| formula | symmetry | system | method | volume [Å³ per atom] | experiment |
|---|---|---|---|---|---|
| ordered Ga$_{0.75}$Al$_{0.25}$N | Amm2, No. 38 | - | GFN1-xTB (tight binding) | 12.8 | - |
| YNbSe$_2$Te$_2$ | P-6m2, No. 187 | - | r2SCAN+D3(BJ) | 27.4 | - |
| GeSiCSn | P3m1, No. 156 | - | DFT (PBE) | 19.1 | - |
| ordered Hf$_{0.5}$Ti$_{0.5}$NbC$_2$ | C2/m, No. 12 | -1.5% biaxial strain in the (100) plane | DFT-LDA | 10.7 | - |
| In3GaTe2Se2 | Cm | -1.5% uniaxial strain along [100] | PBE+D3(BJ) | 30.7 | - |
| Pt$_8$In$_2$Bi | P4/mmm, No. 123 | - | PET-OMAD-S (machine-learned potential) | 17.2 | - |
| CoNiSi$_4$ | P4/mmm, No. 123 | -1.2% biaxial strain in the (001) plane | DFT (PBE) | 12.9 | - |
| gallium selenide | I4/mcm, No. 140 | +2.4% uniaxial strain along [110] | r2SCAN meta-GGA | 24.1 | unstrained GaSe (P63/mmc): volume = 24.13 Å³/atom (diffraction) |
| AgCu3InBi | P-6m2 | - | r2SCAN meta-GGA | 18.1 | - |
| BaHfS3 | I4/mcm | - | DFT (PBEsol) | 23.9 | - |
| TlGaSeTe | P4mm | at 6 GPa | PET-OMAD-S (machine-learned potential) | 22.1 | - |
| Cs3As | Fm-3m | - | r2SCAN meta-GGA | 43.3 | Cs3As (P63cm): volume = 46.77 Å³/atom (293 K, diffraction) |